Computed values

zinc-blende GaAs; DFT-PBE; volume 24 Å³ per atom; vs measured: volume 22.59 Å³/atom (diffraction)
NbOS, 2D form; DFT-PBEsol; density of states within about 0.2 eV of the Fermi level 1.188 states/eV per atom
Sb10Te3 in R-3m, -3% biaxial strain in the (0001) plane; LAK; density of states within about 0.4 eV of the Fermi level 0.218 states/eV per atom
ScTaPb2Ge2 in C2, +1.5% biaxial strain in the (100) plane; DFT (LDA); density of states within about 0.2 eV of the Fermi level 0.464 states/eV per atom
Mn2Fe3Ni7 in Fmmm, +1% (001) biaxial strain, out-of-plane dimension fixed; DFT (LDA); magnetic moment 1.4 μB per atom
fcc Sn; DFT-PBEsol; volume 26 Å³ per atom; vs measured: Sn (I41/amd): volume 27.05 Å³/atom (diffraction)
ordered GaTe0.5Se0.5 in P-6m2, pressurized to 8 GPa; MACE-MPA-0+D3(BJ) (machine-learned potential) (remark: without LO-TO splitting); highest zone-center phonon 321 cm⁻¹
SrPbBiTaO6 in Amm2, Amm2 atomic arrangement with 100% mixed pairs; DFT-PBE (remark: doubtful: it includes the strain energy of another functional's geometry); formation energy -2.0 eV per atom
ordered In0.2Al0.2Ga0.6Sb in Pm, uniaxial [001] strain of +2%; CHGNet 0.3.0 (machine-learned potential); energy relative to the unstrained cell 0.489 meV/atom; uniaxial stress, positive in tension 0.315 GPa
ordered TiSi0.625Ge0.375 in Pm, uniaxial [010] strain of +2%; DFT-PBEsol; density of states within about 0.4 eV of the Fermi level 0.694 states/eV per atom; energy relative to the unstrained cell 2.603 meV/atom; uniaxial stress, positive in tension 2.342 GPa
hcp Ni; DFT-PBE; density of states within about 0.2 eV of the Fermi level 2.068 states/eV per atom; mean Fermi velocity 2.070 10⁵ m/s; spin polarisation near the Fermi level -83.64 %; shear modulus (Hill average) 77.69 GPa; Young's modulus (Hill average) 205.9 GPa; elastic constant C11 325.2 GPa; vs measured: Ni (fcc, Fm-3m): shear modulus 76 GPa, Young's modulus 210 GPa
ScBN2 in P4/mmm; PET-OMAD-S (machine-learned potential); shear modulus (Hill average) 166.5 GPa; Young's modulus (Hill average) 403.5 GPa; elastic constant C11 541.7 GPa; elastic constant C12 20.47 GPa; elastic constant C13 140.1 GPa; elastic constant C33 414.0 GPa